crystal; space group; functional; remark; result; expt.
anatase TiO2; I41/amd; r²SCAN; -; "κph,a (300 K, r2SCAN BTE) 11.93 W m⁻¹ K⁻¹; b-axis κl at T = 300 K obtained by solving the BTE with the r²SCAN functional 11.93 W m⁻¹ K⁻¹; c-axis lattice thermal conductivity at 300 K from the Boltzmann transport equation with r2SCAN 5.79 W m⁻¹ K⁻¹; cutoff MFP giving half of the total lattice thermal conductivity at 300 K by the BTE with the r2SCAN meta-GGA 22.9 nm; κL (avg., isotopically pure, 300 K, r2SCAN-BTE) 9.91 W m⁻¹ K⁻¹; Γ_4ph/Γ_total of heat-carrying phonons at 300 K (r2SCAN, BTE) 12.5 %"; TiO2 (I41/amd): thermal conductivity = 13.9 W/(m K) (film, 345 nm, in the basal plane, 295 K, beam-offset time-domain thermoreflectance), thermal conductivity = 4.3 W/(m K) (film, 345 nm, along c, 295 K, time-domain thermoreflectance)
chalcopyrite magnesium germanium arsenide; -; r²SCAN; -; "κph,a (300 K, r2SCAN BTE) 15.28 W m⁻¹ K⁻¹; b-axis κl at T = 300 K obtained by solving the BTE with the r²SCAN functional 15.28 W m⁻¹ K⁻¹; c-axis lattice thermal conductivity at 300 K from the Boltzmann transport equation with r2SCAN 17.16 W m⁻¹ K⁻¹; cutoff MFP giving half of the total lattice thermal conductivity at 300 K by the BTE with the r2SCAN meta-GGA 171.3 nm; κL (avg., isotopically pure, 300 K, r2SCAN-BTE) 16.27 W m⁻¹ K⁻¹; 4-phonon to total scattering rate ratio τ_4ph⁻¹/τ_tot⁻¹ for heat-carrying modes at 300 K (r2SCAN) 9.5 %"; -
AgIn₅Te₈; P4̄2m; r²SCAN; -; "κph,a (300 K, r2SCAN BTE) 2.27 W m⁻¹ K⁻¹; b-axis κl at T = 300 K obtained by solving the BTE with the r²SCAN functional 2.27 W m⁻¹ K⁻¹; c-axis lattice thermal conductivity at 300 K from the Boltzmann transport equation with r2SCAN 1.20 W m⁻¹ K⁻¹; cutoff MFP giving half of the total lattice thermal conductivity at 300 K by the BTE with the r2SCAN meta-GGA 49.0 nm; κL (avg., isotopically pure, 300 K, r2SCAN-BTE) 1.93 W m⁻¹ K⁻¹; Γ_4ph/Γ_total of heat-carrying phonons at 300 K (r2SCAN, BTE) 17.1 %"; thermal conductivity = 1.08 W/(m K) (polycrystal, 295 K, laser flash)
PtSnS; Pca2₁; r²SCAN; -; "κph,a (300 K, r2SCAN BTE) 13.08 W m⁻¹ K⁻¹; b-axis κl at T = 300 K obtained by solving the BTE with the r²SCAN functional 11.39 W m⁻¹ K⁻¹; c-axis lattice thermal conductivity at 300 K from the Boltzmann transport equation with r2SCAN 14.98 W m⁻¹ K⁻¹; cutoff MFP giving half of the total lattice thermal conductivity at 300 K by the BTE with the r2SCAN meta-GGA 114.5 nm; κL (avg., isotopically pure, 300 K, r2SCAN-BTE) 13.68 W m⁻¹ K⁻¹; Γ_4ph/Γ_total of heat-carrying phonons at 300 K (r2SCAN, BTE) 4.9 %"; -
NdYCl₃; C2/m; r2SCAN+rVV10; -; "κph,a (300 K, r2SCAN BTE) 2.25 W m⁻¹ K⁻¹; b-axis κl at T = 300 K obtained by solving the BTE with the r²SCAN functional 6.41 W m⁻¹ K⁻¹; c-axis lattice thermal conductivity at 300 K from the Boltzmann transport equation with r2SCAN 2.31 W m⁻¹ K⁻¹; cutoff MFP giving half of the total lattice thermal conductivity at 300 K by the BTE with the r2SCAN meta-GGA 29.4 nm; κL (avg., isotopically pure, 300 K, r2SCAN-BTE) 3.99 W m⁻¹ K⁻¹; Γ_4ph/Γ_total of heat-carrying phonons at 300 K (r2SCAN, BTE) 6.3 %"; -
Al2Sn4O10(O2); P-1; r2SCAN+rVV10; -; "κph,a (300 K, r2SCAN BTE) 3.12 W m⁻¹ K⁻¹; b-axis κl at T = 300 K obtained by solving the BTE with the r²SCAN functional 2.67 W m⁻¹ K⁻¹; c-axis lattice thermal conductivity at 300 K from the Boltzmann transport equation with r2SCAN 2.66 W m⁻¹ K⁻¹; cutoff MFP giving half of the total lattice thermal conductivity at 300 K by the BTE with the r2SCAN meta-GGA 8.7 nm; κL (avg., isotopically pure, 300 K, r2SCAN-BTE) 3.16 W m⁻¹ K⁻¹; Γ_4ph/Γ_total of heat-carrying phonons at 300 K (r2SCAN, BTE) 18.6 %"; -
Ge₄SeS₃; P1̄; r2SCAN+D4; -; "κph,a (300 K, r2SCAN BTE) 4.99 W m⁻¹ K⁻¹; b-axis κl at T = 300 K obtained by solving the BTE with the r²SCAN functional 4.95 W m⁻¹ K⁻¹; c-axis lattice thermal conductivity at 300 K from the Boltzmann transport equation with r2SCAN 1.81 W m⁻¹ K⁻¹; Γ_4ph/Γ_total of heat-carrying phonons at 300 K (r2SCAN, BTE) 11.0 %; cutoff MFP giving half of the total lattice thermal conductivity at 300 K by the BTE with the r2SCAN meta-GGA 30.3 nm; κL (avg., isotopically pure, 300 K, r2SCAN-BTE) 4.13 W m⁻¹ K⁻¹"; -
SrGa₂(SeO₃)₄; P1̄; r²SCAN; -; "κph,a (300 K, r2SCAN BTE) 3.07 W m⁻¹ K⁻¹; b-axis κl at T = 300 K obtained by solving the BTE with the r²SCAN functional 2.10 W m⁻¹ K⁻¹; c-axis lattice thermal conductivity at 300 K from the Boltzmann transport equation with r2SCAN 2.20 W m⁻¹ K⁻¹; cutoff MFP giving half of the total lattice thermal conductivity at 300 K by the BTE with the r2SCAN meta-GGA 26.7 nm; κL (avg., isotopically pure, 300 K, r2SCAN-BTE) 2.44 W m⁻¹ K⁻¹; Γ_4ph/Γ_total of heat-carrying phonons at 300 K (r2SCAN, BTE) 9.5 %"; -
Zn₂Sn₂AsP₃; C2; r²SCAN; -; "κph,a (300 K, r2SCAN BTE) 26.08 W m⁻¹ K⁻¹; b-axis κl at T = 300 K obtained by solving the BTE with the r²SCAN functional 24.44 W m⁻¹ K⁻¹; c-axis lattice thermal conductivity at 300 K from the Boltzmann transport equation with r2SCAN 25.60 W m⁻¹ K⁻¹; cutoff MFP giving half of the total lattice thermal conductivity at 300 K by the BTE with the r2SCAN meta-GGA 502.6 nm; κL (avg., isotopically pure, 300 K, r2SCAN-BTE) 27.13 W m⁻¹ K⁻¹; Γ_4ph/Γ_total of heat-carrying phonons at 300 K (r2SCAN, BTE) 10.0 %"; ZnSnP1.5As0.5 (alloy, I-42d): thermal conductivity = 2.2 W/(m K) (300 K, flash thermal diffusivity)
Sc6MoO12; R-3; r²SCAN; -; "κph,a (300 K, r2SCAN BTE) 4.32 W m⁻¹ K⁻¹; b-axis κl at T = 300 K obtained by solving the BTE with the r²SCAN functional 4.32 W m⁻¹ K⁻¹; c-axis lattice thermal conductivity at 300 K from the Boltzmann transport equation with r2SCAN 5.77 W m⁻¹ K⁻¹; cutoff MFP giving half of the total lattice thermal conductivity at 300 K by the BTE with the r2SCAN meta-GGA 30.0 nm; κL (avg., isotopically pure, 300 K, r2SCAN-BTE) 4.81 W m⁻¹ K⁻¹; Γ_4ph/Γ_total of heat-carrying phonons at 300 K (r2SCAN, BTE) 13.5 %"; -
hexagonal tungsten disilicide; -; r²SCAN; -; "κph,a (300 K, r2SCAN BTE) 12.61 W m⁻¹ K⁻¹; b-axis κl at T = 300 K obtained by solving the BTE with the r²SCAN functional 12.61 W m⁻¹ K⁻¹; c-axis lattice thermal conductivity at 300 K from the Boltzmann transport equation with r2SCAN 17.89 W m⁻¹ K⁻¹; cutoff MFP giving half of the total lattice thermal conductivity at 300 K by the BTE with the r2SCAN meta-GGA 72.6 nm; κL (avg., isotopically pure, 300 K, r2SCAN-BTE) 14.61 W m⁻¹ K⁻¹; Γ_4ph/Γ_total of heat-carrying phonons at 300 K (r2SCAN, BTE) 2.0 %"; WSi2 (tetragonal, I4/mmm): thermal conductivity = 45 W/(m K), thermal conductivity = 0.48 W/(cm K)
Cd2TeSe; R3m; r2SCAN+rVV10; -; "κph,a (300 K, r2SCAN BTE) 3.56 W m⁻¹ K⁻¹; b-axis κl at T = 300 K obtained by solving the BTE with the r²SCAN functional 3.56 W m⁻¹ K⁻¹; c-axis lattice thermal conductivity at 300 K from the Boltzmann transport equation with r2SCAN 3.49 W m⁻¹ K⁻¹; cutoff MFP giving half of the total lattice thermal conductivity at 300 K by the BTE with the r2SCAN meta-GGA 90.8 nm; κL (avg., isotopically pure, 300 K, r2SCAN-BTE) 3.58 W m⁻¹ K⁻¹; Γ_4ph/Γ_total of heat-carrying phonons at 300 K (r2SCAN, BTE) 32.0 %"; -
corundum-type thallium(III) oxide; -; r²SCAN; without scattering by electrons; "κph,a (300 K, r2SCAN BTE) 7.01 W m⁻¹ K⁻¹; b-axis κl at T = 300 K obtained by solving the BTE with the r²SCAN functional 7.01 W m⁻¹ K⁻¹; c-axis lattice thermal conductivity at 300 K from the Boltzmann transport equation with r2SCAN 6.07 W m⁻¹ K⁻¹; κL (avg., isotopically pure, 300 K, r2SCAN-BTE) 6.70 W m⁻¹ K⁻¹; largest principal value of the r2SCAN BTE lattice thermal conductivity tensor at 300 K 7.01 W m⁻¹ K⁻¹"; -
MgGeTeO6; P-31c; r²SCAN; -; "κph,a (300 K, r2SCAN BTE) 14.61 W m⁻¹ K⁻¹; b-axis κl at T = 300 K obtained by solving the BTE with the r²SCAN functional 14.61 W m⁻¹ K⁻¹; c-axis lattice thermal conductivity at 300 K from the Boltzmann transport equation with r2SCAN 6.31 W m⁻¹ K⁻¹; cutoff MFP giving half of the total lattice thermal conductivity at 300 K by the BTE with the r2SCAN meta-GGA 43.9 nm; κL (avg., isotopically pure, 300 K, r2SCAN-BTE) 12.25 W m⁻¹ K⁻¹; Γ_4ph/Γ_total of heat-carrying phonons at 300 K (r2SCAN, BTE) 3.9 %"; -
MgGaAlSe₄; I4̄; r2SCAN+rVV10; -; "κph,a (300 K, r2SCAN BTE) 6.75 W m⁻¹ K⁻¹; b-axis κl at T = 300 K obtained by solving the BTE with the r²SCAN functional 6.75 W m⁻¹ K⁻¹; c-axis lattice thermal conductivity at 300 K from the Boltzmann transport equation with r2SCAN 9.36 W m⁻¹ K⁻¹; cutoff MFP giving half of the total lattice thermal conductivity at 300 K by the BTE with the r2SCAN meta-GGA 88.6 nm; κL (avg., isotopically pure, 300 K, r2SCAN-BTE) 7.86 W m⁻¹ K⁻¹; Γ_4ph/Γ_total of heat-carrying phonons at 300 K (r2SCAN, BTE) 7.0 %"; -
Cu2HgSiTe2Se2; C2; r2SCAN+rVV10; -; "κph,a (300 K, r2SCAN BTE) 1.43 W m⁻¹ K⁻¹; b-axis κl at T = 300 K obtained by solving the BTE with the r²SCAN functional 1.71 W m⁻¹ K⁻¹; c-axis lattice thermal conductivity at 300 K from the Boltzmann transport equation with r2SCAN 1.71 W m⁻¹ K⁻¹; cutoff MFP giving half of the total lattice thermal conductivity at 300 K by the BTE with the r2SCAN meta-GGA 58.0 nm; κL (avg., isotopically pure, 300 K, r2SCAN-BTE) 1.56 W m⁻¹ K⁻¹; Γ_4ph/Γ_total of heat-carrying phonons at 300 K (r2SCAN, BTE) 23.0 %"; -
Cu₂MgSiSe₃S; Cm; r²SCAN; -; "κph,a (300 K, r2SCAN BTE) 4.94 W m⁻¹ K⁻¹; b-axis κl at T = 300 K obtained by solving the BTE with the r²SCAN functional 4.49 W m⁻¹ K⁻¹; c-axis lattice thermal conductivity at 300 K from the Boltzmann transport equation with r2SCAN 4.65 W m⁻¹ K⁻¹; cutoff MFP giving half of the total lattice thermal conductivity at 300 K by the BTE with the r2SCAN meta-GGA 148.6 nm; κL (avg., isotopically pure, 300 K, r2SCAN-BTE) 4.65 W m⁻¹ K⁻¹; Γ_4ph/Γ_total of heat-carrying phonons at 300 K (r2SCAN, BTE) 13.0 %"; -
Al₂BiSb; I4̄2d; r2SCAN+rVV10; -; "κph,a (300 K, r2SCAN BTE) 18.95 W m⁻¹ K⁻¹; b-axis κl at T = 300 K obtained by solving the BTE with the r²SCAN functional 18.95 W m⁻¹ K⁻¹; c-axis lattice thermal conductivity at 300 K from the Boltzmann transport equation with r2SCAN 16.86 W m⁻¹ K⁻¹; cutoff MFP giving half of the total lattice thermal conductivity at 300 K by the BTE with the r2SCAN meta-GGA 321.9 nm; κL (avg., isotopically pure, 300 K, r2SCAN-BTE) 18.35 W m⁻¹ K⁻¹; Γ_4ph/Γ_total of heat-carrying phonons at 300 K (r2SCAN, BTE) 15.0 %"; -
chalcopyrite LiInTe2; I-42d; r2SCAN+rVV10; -; "κph,a (300 K, r2SCAN BTE) 3.99 W m⁻¹ K⁻¹; b-axis κl at T = 300 K obtained by solving the BTE with the r²SCAN functional 3.99 W m⁻¹ K⁻¹; c-axis lattice thermal conductivity at 300 K from the Boltzmann transport equation with r2SCAN 5.30 W m⁻¹ K⁻¹; cutoff MFP giving half of the total lattice thermal conductivity at 300 K by the BTE with the r2SCAN meta-GGA 112.6 nm; κL (avg., isotopically pure, 300 K, r2SCAN-BTE) 4.50 W m⁻¹ K⁻¹; Γ_4ph/Γ_total of heat-carrying phonons at 300 K (r2SCAN, BTE) 23.8 %"; -
Ga₂SnTe; I4̄2d; r²SCAN; -; "κph,a (300 K, r2SCAN BTE) 9.23 W m⁻¹ K⁻¹; b-axis κl at T = 300 K obtained by solving the BTE with the r²SCAN functional 9.23 W m⁻¹ K⁻¹; c-axis lattice thermal conductivity at 300 K from the Boltzmann transport equation with r2SCAN 8.24 W m⁻¹ K⁻¹; cutoff MFP giving half of the total lattice thermal conductivity at 300 K by the BTE with the r2SCAN meta-GGA 154.1 nm; κL (avg., isotopically pure, 300 K, r2SCAN-BTE) 9.06 W m⁻¹ K⁻¹; Γ_4ph/Γ_total of heat-carrying phonons at 300 K (r2SCAN, BTE) 13.0 %"; -
Ag₂ScAlO₄; P3̄m1; r²SCAN; -; "κph,a (300 K, r2SCAN BTE) 18.24 W m⁻¹ K⁻¹; b-axis κl at T = 300 K obtained by solving the BTE with the r²SCAN functional 18.24 W m⁻¹ K⁻¹; c-axis lattice thermal conductivity at 300 K from the Boltzmann transport equation with r2SCAN 22.47 W m⁻¹ K⁻¹; cutoff MFP giving half of the total lattice thermal conductivity at 300 K by the BTE with the r2SCAN meta-GGA 32.4 nm; κL (avg., isotopically pure, 300 K, r2SCAN-BTE) 19.80 W m⁻¹ K⁻¹; Γ_4ph/Γ_total of heat-carrying phonons at 300 K (r2SCAN, BTE) 13.7 %"; -
Mg₂TaN₃; Cmc2₁; r²SCAN; -; "κph,a (300 K, r2SCAN BTE) 30.89 W m⁻¹ K⁻¹; b-axis κl at T = 300 K obtained by solving the BTE with the r²SCAN functional 32.52 W m⁻¹ K⁻¹; c-axis lattice thermal conductivity at 300 K from the Boltzmann transport equation with r2SCAN 38.45 W m⁻¹ K⁻¹; cutoff MFP giving half of the total lattice thermal conductivity at 300 K by the BTE with the r2SCAN meta-GGA 179.2 nm; κL (avg., isotopically pure, 300 K, r2SCAN-BTE) 34.71 W m⁻¹ K⁻¹; Γ_4ph/Γ_total of heat-carrying phonons at 300 K (r2SCAN, BTE) 2.2 %"; -
AgMg₂GaSe₄; I4̄2m; r²SCAN; -; "κph,a (300 K, r2SCAN BTE) 2.61 W m⁻¹ K⁻¹; b-axis κl at T = 300 K obtained by solving the BTE with the r²SCAN functional 2.61 W m⁻¹ K⁻¹; c-axis lattice thermal conductivity at 300 K from the Boltzmann transport equation with r2SCAN 2.44 W m⁻¹ K⁻¹; cutoff MFP giving half of the total lattice thermal conductivity at 300 K by the BTE with the r2SCAN meta-GGA 66.6 nm; κL (avg., isotopically pure, 300 K, r2SCAN-BTE) 2.60 W m⁻¹ K⁻¹; Γ_4ph/Γ_total of heat-carrying phonons at 300 K (r2SCAN, BTE) 22.7 %"; -
Cu₂Ga₂Te₃S; C2; r2SCAN+rVV10; -; "κph,a (300 K, r2SCAN BTE) 8.38 W m⁻¹ K⁻¹; b-axis κl at T = 300 K obtained by solving the BTE with the r²SCAN functional 8.08 W m⁻¹ K⁻¹; c-axis lattice thermal conductivity at 300 K from the Boltzmann transport equation with r2SCAN 7.91 W m⁻¹ K⁻¹; cutoff MFP giving half of the total lattice thermal conductivity at 300 K by the BTE with the r2SCAN meta-GGA 121.5 nm; κL (avg., isotopically pure, 300 K, r2SCAN-BTE) 8.26 W m⁻¹ K⁻¹; Γ_4ph/Γ_total of heat-carrying phonons at 300 K (r2SCAN, BTE) 13.8 %"; -